DFT results

formula & space group & system & functional & remark & theoretical Eg [eV] & experiment \\
\hline
CoNiF₄ & Cmmm & +3.6% biaxial strain in the (001) plane, other dimensions held & PBE & - & 0.43 & - \\
GaIn2BSb4 & Pm & - & PBE & - & 0.00 & - \\
TiVSn₂S₈ & C2/m & - & PBEsol & - & 0.00 & - \\
rutile TiO₂ & - & - & GW (G0W0 from PBE) & - & 3.08 & band gap 3.03 eV (rutile) \\
ordered WSe₀.₅Te₁.₅ & P3m1 & - & HSE06@PBE & - & 1.16 & - \\
CdTe₅ & Pmna & +1% uniaxial strain along [010], other dimensions held & PBEsol+D3(BJ) & - & 0.00 & - \\
ordered In₀.₅Al₀.₅YN₂ & P3m1 & +1% biaxial strain in the (0001) plane, other dimensions held & HSE06@PBE & doubtful: differences from other cells or methods may come from unequal k-meshes, smearings or other settings & 1.99 & - \\
ordered GeS₀.₅Se₀.₅ & Pmn2₁ & +2.4% shear strain between [100] and [001] & LDA & - & 0.54 & unstrained GeS0.5Se0.5 (alloy, Pnma): band gap 1.38 eV (polarised absorption and photoreflectance) \\
LiCl & P63mc & -2.4% biaxial strain in the (0001) plane & PBEsol & - & 5.95 & unstrained LiCl (phase not stated): band gap 9.4 eV (minimum gap) \\
ordered Ba₀.₅Sr₀.₅HfO₃ & P4/mmm & +2% uniaxial strain along [001], other dimensions held & AM05 & - & 3.50 & - \\
Pb5Ge11 & P3m1 & on the lattice of Sn5Ge11 & LDA & - & 0.00 & - \\
C54 TiGe₂ & Fddd & -0.75% uniaxial strain along [010] & PBEsol & - & 0.00 & unstrained TiGe2 (Fddd): band gap 0 eV (metallic, no gap) \\
ordered Zr₁.₅Hf₁.₅N₄ & R-3m & - & WC & - & 0.60 & - \\
BaAg₂GeS₄ & I-42m & +1% biaxial strain in the (001) plane & PBEsol & - & 0.35 & unstrained BaAg2GeS4 (I-42m): band gap 2.02 eV (powder, UV-Vis-NIR diffuse reflectance) \\
ordered MgS₀.₅Se₀.₅ & P3m1 & - & PBE0@PBE & - & 4.41 & - \\
Sc₂Si₂O₇ & C2/m & on the lattice of Er2Si2O7 & PBE+U & - & 3.74 & - \\
HfSiC₂ & P3m1 & - & GW (G0W0 from PBE) & - & 1.58 & - \\
GaAl₂B₃N₆ & Cm & +3% uniaxial strain along [100] & HSE06@PBE & - & 5.30 & - \\
LaSiGeNbO₈ & I-4m2 & - & HSE06+D3(BJ) & - & 4.09 & - \\
WMoSe3Te & P3m1 & - & rev-vdW-DF2 & - & 0.71 & - \\
BiInO₃ & R32 & +2.25% shear strain between [1-100] and [11-20] & PBE0@PBE & - & 3.51 & - \\
Sn2ZrSe6 & - & sheet & HSE06@PBE & - & 1.16 & - \\
Ge3SiO8 & C2/m & +0.75% uniaxial strain along [100] & HSE06@PBE & - & 4.13 & - \\
Ga₂Al₂GeO₈ & C2/m & +0.5% uniaxial strain along [010] & HSE06@PBE & - & 4.84 & - \\